Computed values

MgSO4 in Cmcm, +2.4% uniaxial deformation along [010] by PBE0@PBE → calculated band gap 8.44 eV
MgO, +1% uniaxial deformation along [111] by WC → calculated band gap 4.58 eV; vs measured: unstrained MgO (Fm-3m): band gap = 7.8 eV
B20 CoSi in P213 by WC → calculated band gap 0.00 eV
Mg in Fm-3m by GGA-PBE → calculated band gap 0.00 eV; vs measured: Mg (hex, P63/mmc): band gap = 0 eV (a metal, no gap)